With optB86b-vdW, we obtain for delafossite silver indium oxide (ε_[1$\bar{1}$00] = -1.2%, uniaxial) a volume of 14.9 Å³/atom. In the lab, unstrained AgInO2 (R-3m) shows a volume of 14.63 Å³/atom (diffraction).